First-principles data

r2SCAN predicts that monoclinic NbSb2 (niobium diantimonide) (space group #12) has a magnetic moment per atom of 0.00 μB per atom. r2SCAN gives marcasite-type RuSb2 (space group Pnnm) a theoretical bandgap energy of 0.15 eV. In experiments on it, the band gap is 0.29 eV (marcasite, single crystal, electrical resistivity). r2SCAN+U predicts that Li3AlMo2O6 (space group C2/m) has a density of 4.87 g cm⁻³ and an E_hull (compound itself excluded from the hull) of 10 meV atom⁻¹. r2SCAN+rVV10 predicts that tetragonal ThCaTl2Te4 (space group #121) has a magnetic moment per atom of 0.00 μB per atom. r2SCAN gives monoclinic Ca2SrTeO6 (space group #7) an E_f of -2.61 eV per atom. r2SCAN+rVV10 predicts that triclinic HBr2 (space group #2) has a magnetic moment per atom of 0.00 μB per atom. r2SCAN gives orthorhombic AlMnTh (space group #74) a volume of 20.9 Å³/atom. r2SCAN gives orthorhombic LiBC3 (space group #65) an E_f of -0.19 eV per atom. HSEsol gives cubic RhAuRb2Br6 (space group #225) a volume of 28.4 Å³/atom. r2SCAN+rVV10 gives tetragonal CdCsBrCl2 (space group #123) a magnetic moment per atom of 0.00 μB per atom. r2SCAN gives monoclinic Cu2LaO4 (space group #15) a maximal altermagnetic spin-splitting energy of 0.20 eV, an average altermagnetic spin splitting of 0.042 eV and an energy by which the lowest altermagnetic ordering is favored over its best non-AM competitor of 0.3 meV per magnetic atom. r2SCAN predicts that tetragonal Fe2Sr2OS2F2 (space group #139) has a magnetic moment per atom of 0.00 μB per atom. PBE gives orthorhombic BC2N (space group #38) a volume of 11.3 Å³/atom. r2SCAN gives orthorhombic CoCsO2 (space group #64) an E_f of -1.45 eV per atom. PBE predicts that hexagonal BaPtO3 (barium platinate) (space group #194) has a theoretical bandgap energy of 1.74 eV. PBE predicts that Eu3(PO4)2 (space group R-3m) has a maximum local moment m_max of 6.78 μ_B, a magnetisation μ_0M of 1.43 T and an energy advantage of parallel spin alignment over the best alternative arrangement of 1 meV per magnetic atom. r2SCAN gives cubic HgLu3N (space group #221) a volume of 19.9 Å³/atom. r2SCAN gives orthorhombic Mo2LuCsO8 (space group #49) a magnetic moment per atom of 0.00 μB per atom. r2SCAN+D4 gives rhombohedral ordered GeTe0.5Se0.5 (space group #160) a magnetic moment per atom of 0.00 μB per atom. r2SCAN gives Li3LuY2As4 (space group R-3m) a shear elastic modulus of 55.7 GPa and an E of 132 GPa. r2SCAN predicts that orthorhombic Hg3PtCa6 (space group #71) has a magnetic moment per atom of 0.00 μB per atom. r2SCAN+U gives Na2Mn(CO3)2 (space group R-3m) a maximum local moment m_max of 4.25 μ_B, a magnetisation μ_0M of 0.00 T and an energy advantage of parallel spin alignment over the best alternative arrangement of -12 meV per magnetic atom. r2SCAN+D4 gives triclinic C5H3N2Cl5 (space group #1) a magnetic moment per atom of 0.00 μB per atom. PBE gives hexagonal PtTi3B4 (space group #187) a density of 7.54 g cm⁻³, an E_hull (compound itself excluded from the hull) of 88 meV atom⁻¹, a cohesive energy of 6.74 eV per atom and a density of states at the Fermi level of 0.58 per eV per atom.